DFT results

With r2SCAN, we obtain for Hf1 Na1 Nb1 O6 Sr1 in F-43m a lattice parameter a of 8.063 Å, a calculated density of 6.058 g/cm3 and an average nearest-neighbor distance of 2.160 Å.
Calculations on pyrochlore Lu2V2O7 in Fd-3m (FM state) with r2SCAN yield a lattice parameter a of 9.919 Å, a calculated density of 7.674 g/cm3 and an average nearest-neighbor distance of 1.991 Å. As measured, Lu2V2O7 (Fd-3m) has a = 9.933 Å (X-ray diffraction).
Calculations on C4H6N2O4 in P-1 with r²SCAN+D3(BJ) yield a lattice parameter a of 5.457 Å, a length of lattice vector b of 7.020 Å, a lattice parameter c of 8.114 Å, a calculated density of 1.743 g/cm3, an average nearest-neighbor distance of 1.130 Å and a d_min(C–first shell) of 1.084 Å. Experiment gives it a = 5.503, b = 7.058, c = 8.272 Å (single crystal, 150 K, single-crystal X-ray diffraction, on the paper's own axes).
Calculations on As1 Ir1 Te1 in Pca21 with HSE06 yield a lattice parameter a of 6.166 Å, a length of lattice vector b of 6.174 Å, a lattice parameter c of 6.166 Å, a calculated density of 11.17 g/cm3, an average nearest-neighbor distance of 2.522 Å and a d_min(Te–first shell) of 2.596 Å. When As1 Ir1 Te1 (pyrite-type derivative) is measured, the density is 11.19 g/cm³ (298 K, X-ray density).